1. VRhPd6 in P4/mmm: SevenNet-l3i5 (machine-learned potential) bulk modulus K 173 GPa
2. ordered GeS0.2Se0.6Te0.2 in R3m, rhombohedral: PBEsol (remark: doubtful: the gap is so narrow that the bands may be inverted) electron effective mass 0.14 m_0
3. ZrCoNiCu in Pmmm, orthorhombic, on the lattice of TiCoNiCu: PBEsol+SOC mean density of states in a window of roughly ±0.2 eV centred on E_F 0.193 states/eV per atom, largest atomic spin magnetic moment 0.000 Bohr magnetons
4. YSn2 in Cmcm, +2.4% biaxial strain in the (001) plane: LDA mean density of states in a window of roughly ±0.2 eV centred on E_F 0.461 states/eV per atom, strain energy E_s 10.05 meV per atom, half-trace of the in-plane stress tensor (compression negative) 2.553 GPa
5. LaMnO3 in Pm-3m: rev-vdW-DF2 theoretical band gap 0.00 eV [measured: LaMnO3 (Pnma): optical gap = 1.1 eV (at an unstated temperature, by optical measurements)]
6. GdNi4Ga2Al in R-3m, rhombohedral: r2SCAN ΔE_f -0.50 eV atom⁻¹
7. CaPdP in P63/mmc, hexagonal, +2% biaxial strain in the (10-10) plane: SCAN mean density of states in a window of roughly ±0.2 eV centred on E_F 0.546 states/eV per atom
8. ZrNi2In3 in P6/mmm, hexagonal: LDA (remark: doubtful: it includes the strain energy of another functional's geometry) ΔE_f -0.06 eV atom⁻¹
9. HfFeAl5 in P4/mmm, -1.2% biaxial strain in the (110) plane: MACE-MPA-0 (machine-learned potential) strain energy E_s 4.129 meV per atom, half-trace of the in-plane stress tensor (compression negative) -3.543 GPa
10. inverse perovskite Sc3InN, +0.5% uniaxial strain along [001]: MACE-MPA-0 (machine-learned potential) strain energy E_s 0.201 meV per atom, applied uniaxial stress (σ > 0 for tension) 0.723 GPa
11. Zr3Co4Si4 in Immm, orthorhombic, -2.4% biaxial strain in the (001) plane, other dimensions held: r2SCAN mean distance to the closest neighbouring atom 2.399 angstrom, distance from silicon to the closest atom in its first coordination shell 2.283 angstrom, longest center-to-vertex distance in the Si coordination polyhedron 2.742 angstrom
12. Pt5NiAs in P4/mmm, tetragonal: HSE12s net spin moment 0.00 μB/atom
13. rutile NiF2 in P42/mnm: PBEsol+SOC net spin moment 0.00 μB/atom
14. SrTi2HfO6 in P-6m2, hexagonal, on the lattice of SrAl2HfO6: PBEsol mean distance to the closest neighbouring atom 2.040 angstrom, average distance from the Ti site to its 6 nearest neighbors 2.170 angstrom
15. LiAgWO4 in I-4: PBEsol (remark: without LO-TO splitting) highest-frequency Γ mode without LO–TO splitting 901 cm-1
16. Zr2IrNi3Si4 in P-4m2, tetragonal: LDA mean density of states in a window of roughly ±0.2 eV centred on E_F 0.406 states/eV per atom
17. LiZn2AlSe4 in I-4, tetragonal: PBEsol static dielectric constant ε_0 8.9
18. ordered Hg0.75Mg0.25S in Amm2, orthorhombic, +3.6% shear strain between [001] and [010]: CHGNet 0.3.0 (machine-learned potential) strain energy E_s 1.193 meV per atom, shearing stress 0.426 GPa
19. Pr2Fe2O3Se2 in I4/mmm, +1.5% biaxial strain in the (001) plane: HSE06 (remark: doubtful) theoretical band gap 1.11 eV
20. ordered MnSi0.5Ge0.5 in P21, monoclinic: PET-OMat-S (machine-learned potential) bulk modulus K 110 GPa
21. WAu4 in I4/m, tetragonal: PBEsol mean density of states in a window of roughly ±0.2 eV centred on E_F 0.950 states/eV per atom, G_Hill 38.60 GPa, polycrystalline Young's modulus (Hill) 109.0 GPa, elastic stiffness constant C11 249.3 GPa, elastic stiffness constant C12 189.2 GPa, elastic stiffness constant C13 187.4 GPa
22. Sr3Zn2Sn2 in Immm, -3% biaxial strain in the (001) plane: r2SCAN lattice constant a 4.463 angstrom, lattice parameter b 4.740 angstrom, unit cell dimension c 19.77 angstrom, D_calc 5.011 g/cm^3, mean distance to the closest neighbouring atom 2.924 angstrom, distance from zinc to the closest atom in its first coordination shell 2.470 angstrom
23. C6H8N2O2 in P21/c, monoclinic: HSE06+D3(BJ) volume 8.7 A^3/atom [measured: volume = 8.64 Å³/atom (173 K, diffraction)]
24. URhSn in P-62m: r2SCAN volume 21.3 A^3/atom